O6 Pb1 Sr2 Ti1 (Fm-3m) was studied in SevenNet-l3i5 (machine-learned potential), where its B0 equals 143 GPa.
wurtzite SiGe (P63mc) was studied in r2SCAN meta-GGA, where its B0 equals 86 GPa.
Within r2SCAN meta-GGA, Si5 Sn3 (P-43m) is found to have a B0 of 71 GPa.
Within EAM (force field), AgCuAl2 (R3m) is found to have a B0 of 110 GPa.
Within PET-OMat-S+D3(BJ) (machine-learned potential), Ga1 In1 N6 Sc4 (C2/m) is found to have a B0 of 201 GPa.
Experimentally, unstrained Ba1 O3 Ti1 (cubic perovskite, Pm-3m) has a bulk modulus of 200 GPa. Ba1 O3 Ti1 (Pm-3m) (at the lattice parameters of BaSnO3) was studied in PET-OMat-S (machine-learned potential), where its B0 equals 93 GPa.
Within PBE+D3(BJ), Se2 Zr1 (P-3m1) is found to have a B0 of 36 GPa.
Within DFT (PBE), Hg3 S2 Te1 (I-4m2) (at the lattice parameters of Cd3S2Te) is found to have a B0 of 50 GPa.
Within EAM (force field), CoAlNi (P3m1) (remark: doubtful: it relaxed to a cell whose proportions differ from the given one's by over 8%) is found to have a B0 of 88 GPa.
Experimentally, Ta (Im-3m) has a bulk modulus of 197 GPa (polycrystal, 293 K). Ta (Im-3m) was studied in PW91, where its B0 equals 196 GPa.
Measurements on Rh (Fm-3m) find a bulk modulus of 270 GPa (fcc, 293 K, adiabatic). fcc Rh was studied in DFT (PBE), where its B0 equals 260 GPa.
Au1 Cu1 O1 (Cmme) was studied in DFT (PBEsol), where its B0 equals 121 GPa.
Within EAM (force field), Fe2PdNi (P4/mmm) (remark: doubtful: it relaxed to a cell whose proportions differ from the given one's by over 8%) is found to have a B0 of 152 GPa.
Ga2AlSbAs2 (P3m1) was studied in PET-MAD-S 1.6 (machine-learned potential), where its B0 equals 58 GPa.
Within PBE+D3, Ga2 Se1 Te1 (R3m) is found to have a B0 of 27 GPa.
Within r2SCAN meta-GGA, Al1 Ga1 Sb2 (P3m1) is found to have a B0 of 54 GPa.
N2 Sc1 Y1 (P4/mmm) was studied in PET-MAD-S 1.6 (machine-learned potential), where its B0 equals 162 GPa.
Zn5S3SeTe (R3m) was studied in PET-OMat-S (machine-learned potential), where its B0 equals 58 GPa.
Measurements on ZrGeO4 (I41/a) find a bulk modulus of 238 GPa. Within SevenNet-l3i5 (machine-learned potential), ZrGeO4 (P-421m) is found to have a B0 of 194 GPa.
Pb3Sb (Pmmm) was studied in DFT (PBEsol), where its B0 equals 51 GPa.
Rb4 Se4 Ti1 (P-43m) was studied in MACE-MPA-0 (machine-learned potential), where its B0 equals 14 GPa.
C1 Hf1 N2 Ti2 (C2/m) was studied in PET-MAD-S 1.6 (machine-learned potential), where its B0 equals 241 GPa.
When TiC (Fm-3m) is measured, the bulk modulus is 240 GPa. Within LAK, B1 TiC is found to have a B0 of 263 GPa.
C1 N3 Ti8 (P2/m) was studied in PET-MAD-S 1.6 (machine-learned potential), where its B0 equals 196 GPa.
Bi3 S1 Sb1 Te5 (P1) was studied in PET-OMat-S+D3(BJ) (machine-learned potential), where its B0 equals 36 GPa.
Within PET-OMat-S (machine-learned potential), HfZrN2 (P4/mmm) is found to have a B0 of 247 GPa.
As2 Be2 Ca1 (P-3m1) was studied in MACE-MPA-0 (machine-learned potential), where its B0 equals 74 GPa.
Within PET-OMAD-S (machine-learned potential), In1 N3 Sc1 Y1 (P3m1) is found to have a B0 of 176 GPa.
Cd1 Mg1 O6 Sn2 (R3) was studied in DFT (PBE), where its B0 equals 131 GPa.
Within PET-MAD-S 1.6 (machine-learned potential), In2 N5 Sc3 (I4/mmm) is found to have a B0 of 193 GPa.
In experiments on Mg1 O3 Si1 (ilmenite), the bulk modulus is 212 GPa (isothermal). Within DFT (PBE), Mg1 O3 Si1 (R3c) is found to have a B0 of 214 GPa.
Within MACE-MPA-0+D3(BJ) (machine-learned potential), SrTi2B2O7 (R32) is found to have a B0 of 75 GPa.